{"formula": "Ag3AsO4", "sg": "P-43n, #218", "case": "biaxial ε∥ = +1%, (001) plane", "experimental value": "unstrained Ag3AsO4 (P-43n): band gap 1.6 eV (powder)", "xc": "M06-SX", "calculated band gap [eV]": 1.55}
{"formula": "TaSnSi2CGe3", "sg": "Cm, #8", "xc": "HISS", "calculated band gap [eV]": 0.00}
{"formula": "SnBi4S7", "sg": "P-3m1, #164", "case": "-1.2% uniaxial deformation along [11-20]", "xc": "HSE06", "calculated band gap [eV]": 1.10}
{"formula": "ZnV2O6", "sg": "Amm2, #38", "experimental value": "ZnV2O6 (C2/m): band gap 2.09 eV (powder, diffuse reflectance)", "xc": "HSE06", "calculated band gap [eV]": 3.29}
{"formula": "Cs2FeF5", "sg": "P4/mmm, #123", "xc": "PBEsol+SOC", "calculated band gap [eV]": 1.10}
{"formula": "BaLuPd2P2", "sg": "P-3m1, #164", "xc": "HSE06", "calculated band gap [eV]": 0.00}
{"formula": "4H-ZnS", "case": "+2% uniaxial deformation along [11-20]", "experimental value": "unstrained ZnS (4H, P63mc): band gap 3.85 eV", "xc": "PBEsol", "calculated band gap [eV]": 2.05}
{"formula": "Ag3AuSe2", "sg": "R-3c, #167", "experimental value": "Ag3AuSe2 (I4132): band gap 0.9 eV (powder, diffuse reflectance)", "xc": "GW (G0W0 from HSE06)", "calculated band gap [eV]": 0.99}